Calculated properties

silver niobate [C2/m, No. 12] by HSE06 -> computed band gap 3.41 eV; vs measured: AgNbO3 (phase not stated): band gap = 2.9 eV
Cs<sub>2</sub>Rb<sub>2</sub>HgSb<sub>2</sub> [R-3m, No. 166], lattice fixed to that of Cs<sub>2</sub>K<sub>2</sub>HgSb<sub>2</sub> by DD-RSH-CAM -> computed band gap 1.77 eV
Ba<sub>2</sub>ZnGa [Imm2, No. 44] by HSE06 -> computed band gap 0.00 eV
VTi<sub>2</sub>Si<sub>2</sub>C<sub>5</sub> [P3m1, No. 156] by revTPSS -> computed band gap 0.00 eV
A15 V<sub>3</sub>Au, uniaxial [001] strain of -1% by r2SCAN -> computed band gap 0.00 eV; vs measured: unstrained V3Au (A15, Pm-3n): band gap = 0 eV (a metal, no gap)
Be<sub>3</sub>CdS<sub>4</sub> [P-43m, No. 215], lattice fixed to that of Be<sub>3</sub>ZnS<sub>4</sub> by MS-PBEl -> computed band gap 3.54 eV
vacancy-ordered double perovskite Cs2TeBr6 [Fm-3m] by HSE06 -> computed band gap 2.62 eV; vs measured: optical gap = 2.2 eV (optical)
In5BP3Sb3 [P3m1] by r2SCAN+D3(BJ) -> computed band gap 0.00 eV
ZrSiO4 [Cmmm] by HSE06 -> computed band gap 3.03 eV; vs measured: ZrSiO4 (amorphous): band gap = 6.0 eV
C<sub>6</sub>H<sub>6</sub>BrN [P2<sub>1</sub>/m, No. 11], at a pressure of 3 GPa by RS-DDH -> computed band gap 5.70 eV
strontium pyrotantalate [Cmcm, No. 63] by r2SCAN0 -> computed band gap 5.45 eV; vs measured: band gap = 4.6 eV
Cr3Mo3Sn2 [R-3] by HSE06 -> computed band gap 0.00 eV
SrCa<sub>4</sub>MgO<sub>6</sub> [C2/m, No. 12] by MS-PBEl -> computed band gap 4.28 eV
lead tetrafluoride [C2/c, No. 15] by r2SCANh -> computed band gap 3.04 eV
AuAgZn<sub>2</sub> [Fm-3m, No. 225] by vdW-DF-cx -> computed band gap 0.00 eV
Na<sub>2</sub>TaVS<sub>4</sub> [P-6, No. 174] by PBEsol -> computed band gap 0.43 eV
C<sub>16</sub>H<sub>10</sub>O<sub>4</sub>S<sub>10</sub> [P-1, No. 2] by HSE06+D3(BJ) -> computed band gap 1.42 eV
C<sub>12</sub>H<sub>4</sub>P<sub>2</sub>Se<sub>2</sub> [P-1, No. 2], at a pressure of 2 GPa by HSE06+D3 -> computed band gap 1.13 eV
CdH12TeO9 [R3], at 1.5 GPa by HSE06 -> computed band gap 5.83 eV
dicobalt germanide [P-62m, No. 189] by HSE06 (remark: doubtful: the cell isn't fully relaxed) -> computed band gap 0.00 eV; vs measured: Co2Ge (hexagonal, P63/mmc): band gap = 0 eV (metallic, no gap)
Sc<sub>2</sub>In<sub>2</sub>P<sub>3</sub>F<sub>3</sub> [C2, No. 5], uniaxial [010] strain of +3% by GW (G0W0@PBE) -> computed band gap 1.29 eV
C<sub>9</sub>H<sub>5</sub>N [P-1, No. 2], under biaxial strain of +0.75% in the (001) plane by HSE06+D3(BJ) -> computed band gap 3.86 eV
SnMo3S6Te2 [P3m1] by HSE06+D3(BJ) -> computed band gap 0.00 eV
RbKBrI [P4/mmm], -0.8% biaxial strain in the (110) plane by PBEsol -> computed band gap 4.01 eV